DFT results

ilmenite-type CaSnO3
functional: HSE06
calculated electronic band gap: 4.8 eV
lab value: band gap = 4.4 eV (powder, optical absorption)

Ge2SiO6 (space group Ibam)
functional: DD-RSH-CAM with spin-orbit coupling
calculated electronic band gap: 9.0 eV